Q: What does DFT (r2SCAN) give for BaSc2HfO6 in R32?
A: The cell volume per atom is 13 Å^3/atom.

Q: What does MACE-MPA-0 (machine-learned potential) give for tetragonal Zn₄P₂S in P4/mmm?
A: The cell volume per atom is 18 Å^3/atom.

Q: What does PET-OMAD-S (machine-learned potential) give for monoclinic ZrGeSi₂O₈ in C2/m (under biaxial strain of +0.8% in the (001) plane)?
A: The cell volume per atom is 9 Å^3/atom.

Task: estimate the CHGNet 0.3.0 (machine-learned potential) result for monoclinic ZrMgO₃ in Cm.
Answer: cell volume per atom 13 Å^3/atom

Q: What does PET-OMat-S (machine-learned potential) give for tetragonal Al₆Ni₂PtRh₃ in P4mm?
A: The cell volume per atom is 13 Å^3/atom.

Task: estimate the PET-OMat-S (machine-learned potential) result for monoclinic Cu₇Ni in C2/m (under biaxial strain of +1.2% in the (001) plane).
Answer: cell volume per atom 12 Å^3/atom

Task: estimate the DFT (PBE) result for monoclinic Ru₃CoSi₄ in Pm (P = 8 GPa).
Answer: cell volume per atom 13 Å^3/atom

Task: estimate the PBE+U result for monoclinic V₃Ag₂Li₄F₁₈ in C2/m.
Answer: cell volume per atom 14 Å^3/atom

Task: estimate the DFT (LDA) result for BrF3 in Cmc21 (remark: doubtful: it relaxed to a cell whose proportions differ from the given one's by over 8%).
Answer: cell volume per atom 14 Å^3/atom
Experimentally, it has a volume of 16.07 Å³/atom (diffraction).

Task: estimate the MACE-MPA-0 (machine-learned potential) result for MgZnO2 in Pmn21.
Answer: cell volume per atom 12 Å^3/atom

Q: What does PET-OMAD-S (machine-learned potential) give for trigonal NbZr₂O₆ in P3̄m1 (under biaxial strain of +1% in the (0001) plane)?
A: The cell volume per atom is 11 Å^3/atom.

Q: What does MACE-MPA-0 (machine-learned potential) give for ThNi5 in P6/mmm (+0.75% biaxial strain in the (0001) plane)?
A: The cell volume per atom is 14 Å^3/atom.
When unstrained ThNi5 (P6/mmm) is measured, the volume is 14.02 Å³/atom (diffraction).

Q: What does PET-MAD-S 1.6+D3(BJ) (machine-learned potential) give for triclinic ordered BeI₁.₂₅Br₀.₇₅ in P1 (under biaxial strain of -1.5% in the (001) plane)?
A: The cell volume per atom is 31 Å^3/atom.

Task: estimate the DFT (LDA) result for orthorhombic Sn₄Cu in Ccce (under biaxial strain of +1% in the (001) plane).
Answer: cell volume per atom 23 Å^3/atom

Task: estimate the MACE-MPA-0 (machine-learned potential) result for rhombohedral ordered Hf₀.₅Zr₀.₅O₂ in R3̄m.
Answer: cell volume per atom 11 Å^3/atom

Q: What does DFT (PBE) give for trigonal Ir₂MoSi₆ in P3̄m1 (P = 5 GPa)?
A: The cell volume per atom is 15 Å^3/atom.

Task: estimate the DFT (PBE) result for monoclinic WO3 in P21/c.
Answer: cell volume per atom 14 Å^3/atom
In experiments on WO3 (P21/c), the volume is 13.22 Å³/atom (diffraction).

Task: estimate the GFN1-xTB (tight binding) result for Co2PtNiSi4 in Pm (remark: doubtful: it relaxed to a cell whose proportions differ from the given one's by over 8%).
Answer: cell volume per atom 13 Å^3/atom

Task: estimate the MACE-MPA-0+D3(BJ) (machine-learned potential) result for hexagonal B₆N₅P in P6̄m2 (P = 2 GPa).
Answer: cell volume per atom 9 Å^3/atom

Q: What does MACE-MPA-0 (machine-learned potential) give for orthorhombic NbVO₄ in Cmmm (under biaxial strain of +2% in the (001) plane)?
A: The cell volume per atom is 12 Å^3/atom.

Task: estimate the DFT (PBEsol) result for orthorhombic Sn₂PbCaO₆ in Pmm2.
Answer: cell volume per atom 14 Å^3/atom

Task: estimate the DFT (LDA) result for rhombohedral TiNbC₂ in R3̄m.
Answer: cell volume per atom 10 Å^3/atom

Q: What does PET-OMAD-S (machine-learned potential) give for wurtzite ZnTe in P63mc?
A: The cell volume per atom is 28 Å^3/atom.
When it is measured, the volume is 27.59 Å³/atom (diffraction).

Task: estimate the DFT (PBEsol) result for IrPb in Pm-3m.
Answer: cell volume per atom 19 Å^3/atom
When IrPb (P63/mmc) is measured, the volume is 19.21 Å³/atom (diffraction).